Calculated properties

the monoclinic YBi2ScO8(22-1) surface (No. 15) was studied in r2SCAN+rVV10 (remark: about 1.2 eV less on a face of like energy; a learned potential puts a cut that couldn't be used 0.14 J/m² lower), where its ionization potential (semilocal DFT) equals 7.59 eV and its E_vac − E_CBM (semilocal DFT) equals 6.19 eV.
Experiment gives the (101) surface of TiO2 (I41/amd) an ionisation energy of 8.07 eV ((101) face, photoelectron spectroscopy). Experiment gives TiO2 (anatase, I41/amd) an electron affinity of 4.2 eV. Within r2SCAN+rVV10, the (101) surface of anatase TiO2 (I41/amd) is found to have an ionization potential (semilocal DFT) of 7.60 eV and an E_vac − E_CBM (semilocal DFT) of 5.09 eV.
Within r2SCAN+rVV10, the triclinic Cs6Sb2Se7(010) surface (No. 2) is found to have an ionization potential (semilocal DFT) of 3.07 eV and an E_vac − E_CBM (semilocal DFT) of 1.55 eV.
The (111) surface of Rb4Sn2Te7 (C2/c) was studied in r2SCAN+rVV10 (remark: about 0.4 eV more on a face of like energy), where its ionization potential (semilocal DFT) equals 4.69 eV and its E_vac − E_CBM (semilocal DFT) equals 3.26 eV.